First-principles data

Formula  Symmetry  Case  Theory  Remark  Result  measured
rhombohedral Ga2AlB2P5  R3m, No. 160  -1% [0001] uniaxial strain  DFT-PBEsol  -  hole mass (harmonic mean over directions) 0.308 m_e; energy relative to the unstrained cell 1.231 meV/atom; uniaxial stress, positive in tension -2.329 GPa  -
monoclinic Ti2Al2C3  C2/m, No. 12  fixed Hf2Al2C3 cell  WC  -  density of states within about 0.2 eV of the Fermi level 0.517 states/eV per atom  -
Cd3LaZr2  P4/mmm  -  r2SCAN+rVV10  doubtful: it includes the strain energy of another functional's geometry  formation energy -0.2 eV/atom  -
monoclinic InB3NP3  Pm, No. 6  -  DFT-PBEsol  -  density of states within about 0.2 eV of the Fermi level 0.190 states/eV per atom  -
orthorhombic Rb2PbSe2  Ibam, No. 72  fixed Rb2PbTe2 cell  DFT-HSE06  -  electron effective mass 1.24 m_e  -
skippenite (Bi2Se2Te)  R-3m, No. 166  under biaxial strain of +3% in the (11-20) plane  vdW-DF-cx  -  hole mass (harmonic mean over directions) 0.453 m_e  -
Co4CuAl3  R-3m  -  DFT-PBEsol  -  density of states within about 0.2 eV of the Fermi level 0.698 states/eV per atom  -
orthorhombic In3AlO6  Cmc2_1, No. 36  fixed Lu3AlO6 cell  DFT-HSE06  -  calculated smallest direct gap 1.645 eV  -
rhombohedral Ti2Al3Ir3  R-3m, No. 166  -  DFT-r2SCAN  -  formation energy -0.7 eV/atom  -
trigonal WMo2VSe8  P3m1, No. 156  -  r2SCAN+D3(BJ)  -  magnetic moment 0.1 μB/atom  -
rhombohedral mercury sulfide  R3m, No. 160  -  DFT-PBEsol  -  volume 25 Å³/atom  HgS (F-43m): volume = 25.05 Å³/atom (diffraction)
trigonal GeBi2Sb2S7  P3m1, No. 156  -  DFT (LDA)  -  volume 23 Å³/atom  -
trigonal SnGeSSe3  P3m1, No. 156  under biaxial strain of +0.8% in the (0001) plane  SevenNet-0+D3(BJ) (machine-learned potential)  -  volume 24 Å³/atom  -
orthorhombic Ca4AgSnN2  Amm2, No. 38  -  PET-OMAD-S (machine-learned potential)  -  volume 21 Å³/atom  -
Hf4ZnGaN2  P-6m2  -  DFT-PBEsol  -  formation energy -1.2 eV/atom  -
orthorhombic LaPdSi2  Cmcm, No. 63  -  DFT-HSE06  doubtful: the k-mesh, or the interpolation on it, may be too coarse  density of states within about 0.2 eV of the Fermi level 0.336 states/eV per atom  -